Calculated properties

HSE06 run on Ba2OHI, (100) film, about 12 Å thick (on the ordered crystal's own axes), with Ca for the outermost Ba finished: theoretical bandgap = 4.38 eV
HSE06 run on Zr3S2 (Fmmm) finished: theoretical bandgap = 0.00 eV
HSE06 run on V3Mo4 (100) (I4/mmm), film 4.6 angstroms in thickness finished: theoretical bandgap = 0.00 eV
HSE06 run on CaZrP (P4/nmm), (100) surface, 14.4 Å film finished: theoretical bandgap = 0.00 eV
r²SCAN run on Sc2Fe2CSn2 (010) (C2/m), film 6.7 angstroms in thickness finished: theoretical bandgap = 0.00 eV
HSE06 run on MgScPtAu (F-43m), (110) surface, 11.5 Å film finished: theoretical bandgap = 0.00 eV
HSE06 run on CaYPt2 (Amm2), (110) surface, 10.0 Å film finished: theoretical bandgap = 0.00 eV
mBEEF run on InNbO3 (R-3), 2D slab, 4 monolayers finished: theoretical bandgap = 0.81 eV
rev-vdW-DF2 run on SnS (I4/m) finished: theoretical bandgap = 1.24 eV [experiment: SnS (Pnma): band gap 1.1 eV]
r²SCAN+rVV10 run on Hf2Ni3CuAl2 (11-20) (P3m1), film 8.2 angstroms in thickness finished: theoretical bandgap = 0.00 eV
HSEsol run on M-YTaO4 (110) (C2/c), film 4.7 angstroms in thickness finished: theoretical bandgap = 5.86 eV [experiment: bulk YTaO4 (C2/c): optical gap 5.0 eV (single crystal, absorption edge from Tauc plots of polarized transmittance)]
HSE06 run on UV2O6 (P-31m) (remark: doubtful) finished: theoretical bandgap = 0.00 eV